Calculated properties

ZnMgO2 (#160) / PET-OMAD-S (machine-learned potential) (remark: without LO-TO splitting) / ω_max(Γ) 536 cm-1
LiKTe (#129) / DFT-PBEsol (remark: without LO-TO splitting) / ω_max(Γ) 334 cm-1
potassium molybdate (#227) / DFT-PBEsol (remark: without LO-TO splitting) / ω_max(Γ) 885 cm-1
zinc-blende CdTe (F-43m) / DFT-PBEsol (remark: without LO-TO splitting) / ω_max(Γ) 142 cm-1 [measured: highest zone-centre phonon = 141 cm⁻¹ (Raman scattering)]
zinc germanium nitride (#166), -3.6% (0001) biaxial strain, out-of-plane dimension fixed / DFT-PBEsol (remark: without LO-TO splitting) / ω_max(Γ) 692 cm-1 [measured: unstrained ZnGeN2 (Pna21): highest zone-centre phonon = 785.9 cm⁻¹ (single crystal, polarized micro-Raman)]
Mg3NF3 (#221), under biaxial strain of -1.2% in the (111) plane / PET-OMAD-S (machine-learned potential) (remark: without LO-TO splitting) / ω_max(Γ) 620 cm-1
rock-salt magnesium sulfide, under biaxial strain of +1% in the (001) plane / DFT-PBEsol (remark: without LO-TO splitting) / ω_max(Γ) 259 cm-1 [measured: unstrained MgS (Fm-3m): highest zone-centre phonon = 240 cm⁻¹ (infrared spectroscopy)]
HgBeS2 (#160) / LAK (remark: without LO-TO splitting) / ω_max(Γ) 599 cm-1
hcp cadmium, -0.8% axial strain in the [0001] direction / DFT-r2SCAN (remark: without LO-TO splitting) / ω_max(Γ) 87 cm-1
ScNaS2 (#166) / PET-OMAD-S (machine-learned potential) (remark: without LO-TO splitting) / ω_max(Γ) 338 cm-1
cesium calcium hydride (#221) / DFT-PBE (remark: without LO-TO splitting) / ω_max(Γ) 970 cm-1
GaInSb2 (#123) / DFT-PBE (remark: without LO-TO splitting) / ω_max(Γ) 147 cm-1
WHfC (#156) / DFT-r2SCAN (remark: without LO-TO splitting) / ω_max(Γ) 644 cm-1
VTaB2 (P-6m2) / DFT-PBEsol (remark: without LO-TO splitting) / ω_max(Γ) 730 cm-1
SnAu2Hf (#225) / DFT (LDA) (remark: without LO-TO splitting) / ω_max(Γ) 114 cm-1
Ga3P2As (P3m1) / PET-OMAD-S (machine-learned potential) (remark: without LO-TO splitting) / ω_max(Γ) 358 cm-1
rock-salt hafnium carbide, +1.5% shear deformation between [001] and [110] / DFT-PBEsol (remark: without LO-TO splitting) / ω_max(Γ) 457 cm-1
α-AlF3 (R-3c) / DFT-PBEsol (remark: without LO-TO splitting) / ω_max(Γ) 694 cm-1
wurtzite zinc sulfide (#186), hexagonal wurtzite as starting point / DFT-PBEsol (remark: without LO-TO splitting) / ω_max(Γ) 337 cm-1 [measured: ZnS (F-43m): highest zone-centre phonon = 277.5 cm⁻¹ (16 K, Raman scattering)]
marcasite-type ruthenium diantimonide (#58) / DFT-PBEsol (remark: without LO-TO splitting) / ω_max(Γ) 249 cm-1
sodium azide (#166), +1% axial strain in the [0001] direction / DFT-PBEsol (remark: doubtful; without LO-TO splitting) / ω_max(Γ) 2180 cm-1
AuCu3-type In3Y, under biaxial strain of +1% in the (001) plane / DFT-r2SCAN (remark: without LO-TO splitting) / ω_max(Γ) 162 cm-1
Li2RhAl (F-43m) / DFT-PBEsol (remark: without LO-TO splitting) / ω_max(Γ) 453 cm-1
Cu3Au-type Cu3Pd / CHGNet 0.3.0 (machine-learned potential) (remark: without LO-TO splitting) / ω_max(Γ) 191 cm-1
B2 AlIr / PET-OMAD-S (machine-learned potential) (remark: without LO-TO splitting) / ω_max(Γ) 286 cm-1
L12 ScAl3 (Pm-3m), at 15 GPa / PET-OMAD-S (machine-learned potential) (remark: without LO-TO splitting) / ω_max(Γ) 410 cm-1
molybdenum monoboride (#187) / DFT-PBEsol (remark: without LO-TO splitting) / ω_max(Γ) 607 cm-1
lead metaantimonate (#162) / DFT-PBEsol (remark: without LO-TO splitting) / ω_max(Γ) 640 cm-1
NbPt2 (Immm) / PET-OMAD-S (machine-learned potential) (remark: without LO-TO splitting) / ω_max(Γ) 198 cm-1
TiHf2C2N (#156) / PET-OMAD-S (machine-learned potential) (remark: without LO-TO splitting) / ω_max(Γ) 663 cm-1
fluorite-type cobalt disilicide / vdW-DF-cx (remark: without LO-TO splitting) / ω_max(Γ) 352 cm-1
hexagonal close-packed zirconium, at a pressure of 4 GPa / DFT-r2SCAN (remark: without LO-TO splitting) / ω_max(Γ) 163 cm-1